1. Li₂WCr₃O₈ [Cmc2₁, no. 36]: r2SCAN meta-GGA largest on-site spin moment 2.880 μ_B
2. Ta₅NbN₃ [Cm, no. 8], biaxially strained by +1% in the (001) plane: r2SCAN meta-GGA unit cell dimension a 5.343 Å, lattice parameter b 9.282 Å, unit-cell edge length c 4.902 Å, density ρ 14.20 g/cc, mean nearest-neighbor separation 2.156 Å, min. Ta–1NN distance 2.148 Å
3. TaNbO₅ [I4mm, no. 107]: PET-OMAD-S (machine-learned potential) V/N 19 Å^3/atom
4. Ga₃AlO₆ [Cm, no. 8], (001)-plane biaxial strain: +1.6%, cell clamped out of plane: DFT (PBEsol) calculated E_gap 2.5 eV [measured: Al0.5Ga1.5O3 (alloy, monoclinic beta, C2/m): band gap = 5.15 eV (film, XPS energy loss onset)]
5. FePt₂Ni [P4/mmm, no. 123]: RPBE V/N 14 Å^3/atom
6. ilmenite-type LiNbO₃ [R3̄, no. 148]: DFT (PBEsol) V/N 11 Å^3/atom [measured: volume = 11.26 Å³/atom (diffraction)]
7. WTiCSi [R3m, no. 160]: DFT (PBE) unit cell dimension a 3.070 Å, unit-cell edge length c 19.34 Å, density ρ 8.580 g/cc, mean nearest-neighbor separation 2.252 Å
8. WRuIr₂ [Pmm2, no. 25], -1% [001] uniaxial strain: CHGNet 0.3.0 (machine-learned potential) strain energy 0.809 meV per atom, longitudinal stress in uniaxial tension (+) or compression (−) -1.562 GPa
9. Ga₃AlN₄ [Pm, no. 6], biaxially strained by -2% in the (001) plane: RPBE average electron effective mass 0.22 m₀
10. Ti2W2CN [I-4m2]: PET-OMat-S (machine-learned potential) single-crystal elastic constant C44 61.16 GPa
11. MgCd₂ZnO₄ [P3m1, no. 156], (0001)-plane biaxial strain: -4.5%, cell clamped out of plane: HSEsol calculated E_gap 1.2 eV
12. TiLi3 [Pm-3m]: MACE-MPA-0 (machine-learned potential) V/N 18 Å^3/atom